Q: What does DFT-LDA give for orthorhombic Mg3Cu5 (space group C222, orthorhombic)?
A: The average volume per atom is 13.3 Å³ per atom.

Task: estimate the DFT (PBE) result for tetragonal ordered Al0.5Ga0.5Sb (space group P-4m2, tetragonal).
Answer: average volume per atom 30.1 Å³ per atom

Task: estimate the RPBE result for fluorite-type NiSi2.
Answer: average volume per atom 13.7 Å³ per atom
As measured, it has a volume of 13.17 Å³/atom (diffraction).

Task: estimate the PET-OMAD-S+D3(BJ) (machine-learned potential) result for triclinic Se2S7 (space group P1, triclinic).
Answer: average volume per atom 20.8 Å³ per atom

Q: What does MACE-MPA-0 (machine-learned potential) give for tetragonal LaYGa2O6 (space group I-42m, tetragonal)?
A: The average volume per atom is 11.7 Å³ per atom.

Task: estimate the MACE-MPA-0 (machine-learned potential) result for Cs8N2BrCl (space group F-43m).
Answer: average volume per atom 64.1 Å³ per atom

Q: What does SevenNet-0 (machine-learned potential) give for rocksalt GdN?
A: The average volume per atom is 15.6 Å³ per atom.
Measurements on it find a volume of 15.62 Å³/atom (diffraction).

Q: What does DFT (PBEsol) give for YInZn2Si2N6 (space group P1)?
A: The average volume per atom is 12.0 Å³ per atom.

Task: estimate the PET-OMat-S (machine-learned potential) result for Sn4Se3S (space group Pm-3m).
Answer: average volume per atom 27.1 Å³ per atom

Task: estimate the DFT (PBEsol) result for orthorhombic Ta3SbO8F4 (space group Fmmm, orthorhombic).
Answer: average volume per atom 14.9 Å³ per atom

Q: What does r2SCAN meta-GGA give for monoclinic GeSi5 (space group P2/m, monoclinic)?
A: The average volume per atom is 20.5 Å³ per atom.

Task: estimate the MACE-MPA-0+D3(BJ) (machine-learned potential) result for monoclinic ordered In0.8Ga0.2Sb0.6As0.4 (space group Cm, monoclinic).
Answer: average volume per atom 31.0 Å³ per atom

Task: estimate the PET-OMat-S (machine-learned potential) result for orthorhombic CoNiGeSi (space group Pmm2, orthorhombic) (remark: doubtful: it relaxed to a cell whose proportions differ from the given one's by over 8%).
Answer: average volume per atom 12.3 Å³ per atom

Q: What does DFT (PBEsol) give for tetragonal SrCo2As2 (space group I4/mmm, tetragonal)?
A: The average volume per atom is 17.5 Å³ per atom.

Q: What does DFT (PBEsol) give for rhombohedral ordered In0.75Ga0.25N (space group R3m, rhombohedral)?
A: The average volume per atom is 14.5 Å³ per atom.

Task: estimate the r2SCAN meta-GGA result for KYS2 (space group R-3m).
Answer: average volume per atom 25.9 Å³ per atom
Measurements on KYS2 (R-3m) find a volume of 25.54 Å³/atom (293 K, diffraction).